Calculated properties

crystal & space group & case & method & remark & result & experiment \\
\hline
InGaAlAs3 & P3m1 & (11-20) surface, 4.1 Å film & PBEsol+D3 & doubtful: it includes the strain energy of another functional's geometry & E$_{surf}$ 0.7 J m⁻² & - \\
Al1 Ti1(0 0 1) slab & C2/m & d$_{slab}$ = 13.0 Å & DFT-PBEsol & - & mean nearest-neighbor separation 2.722 angstrom; slab thickness d between the centres of the outermost atoms 10.85 angstrom; min. internuclear distance 2.704 angstrom & - \\
wurtzite GaN & P63mc & neutral Ga vacancy, 36-atom cell & HSE06@PBE & - & calculated maximum gap around the Fermi energy 1.400 eV; calculated ε(lowest unoccupied) − ε(highest occupied) 0.478 eV; net μ$_{spin}$ per cell 2.999 μB; highest spin magnetic moment among all atomic sites 0.233 μB & undoped GaN (P63mc): band gap = 3.5 eV (bulk) \\
Br3 Cr1 & R$\bar{3}$ & two-dimensional (2D) nanosheet, number of layers: 2 & vdW-DF2 & - & IP 6.6 eV & - \\
hexagonal-diamond Ge(11$\bar{2}$0) slab & - & H-passivated thin film, t = 4.0 Å & DFT-PBE & doubtful: it includes the strain energy of another functional's geometry & surface formation energy with respect to the bulk and H$_2$ molecules 0.211 J m⁻² & - \\
O1 Ti2 Zr1(1 0 0) slab & Cmmm & d$_{slab}$ = 9.3 Å & DFT-PBE & - & work function 3.8 eV & - \\
Al2 C2 Hf3 W1 & P3m1 & - & SCAN & - & density of electronic states g(E) within roughly 0.4 eV on either side of the Fermi level 0.332 states/eV per atom & - \\
Mg1 O2 Zn1(1 0 1) slab & I4$_1$/amd & d$_{slab}$ = 7.7 Å & PBE0@PBE & - & calculated smallest valence-to-conduction band gap at the same k-point 4.288 eV & Mg1 O2 Zn1 (alloy, P63mc): band gap = 4.5 eV (film) \\
B3 AlP(1 1 0) slab & - & d$_{slab}$ = 7.7 Å & DFT-PBE & - & IP 5.8 eV & - \\
Cd1 Pt3 & Pm$\bar{3}$m & lanthanum substitutional on cadmium, sublattice concentration 1/8 & DFT-PBEsol & - & a 4.005 angstrom; avg. dopant–NN distance (12 neighbors) 2.898 angstrom; lattice volume change on a per-atom basis 1.869 % & - \\
C1 Cr2 N1 W2 & P4mm & neutral carbon antisite on the nitrogen site, periodic cell with 24 atoms & DFT-PBE & - & mean outward NN displacement Δr around the defect -0.027 angstrom; maximum atomic displacement in the host lattice 0.051 angstrom & - \\
Co1 O1 S1 Zn1(11$\bar{2}$0) slab & P3m1 & d$_{slab}$ = 3.4 Å & SevenNet-0 (machine-learned potential) & - & E$_{surf}$ 0.3 J m⁻² & - \\